Simulation summary

In experiments on Nb2Se (C2/m), the volume is 18.51 Å³/atom (diffraction). With r²SCAN, we obtain for Nb2Se (C2/m) a volume of 19 Å³/atom.

With HSE, we obtain for Al2Te3 (Cmc21) a volume of 33 Å³/atom.

Calculations on DyOF (P4/nmm) with r²SCAN yield a volume of 13 Å³/atom.

Calculations on MnPd2 (Pnma) with r²SCAN yield a volume of 15 Å³/atom.

Calculations on La3InAs3 (P4/nmm) with r²SCAN yield a volume of 29 Å³/atom.

Calculations on InGaI3 (P21/c) with r2SCAN+rVV10 yield a volume of 38 Å³/atom.

Experimentally, Pb3O4 (P42/mbc) has a volume of 18.20 Å³/atom (293 K, diffraction). With r²SCAN, we obtain for minium (Pb3O4) a volume of 19 Å³/atom.

With r²SCAN, we obtain for Os4ZnAl6Si (P1) a volume of 14 Å³/atom.

Calculations on HfTiO4 (Pca21) with r²SCAN yield a volume of 11 Å³/atom.

With r²SCAN, we obtain for KCdP (P63/mmc) a volume of 28 Å³/atom.

With r2SCANh, we obtain for Cu23ZnAs7PoS32 (Cm) a volume of 18 Å³/atom.

With r²SCAN, we obtain for Ca2TaSbO7 (C2/m) a volume of 13 Å³/atom.

Measurements on Na2Si2O5 (P21/c) find a volume of 12.80 Å³/atom (diffraction). Calculations on Na2Si2O5 (Aem2) with r²SCAN yield a volume of 14 Å³/atom.

With r²SCAN, we obtain for TlMg6AlSn8(BO3)16 (R-3) a volume of 10 Å³/atom.

With r²SCAN, we obtain for Mg2Pt3O8 (P4332) a volume of 12 Å³/atom.

Calculations on AlGe2Se (R-3m) with r2SCAN+rVV10 yield a volume of 24 Å³/atom.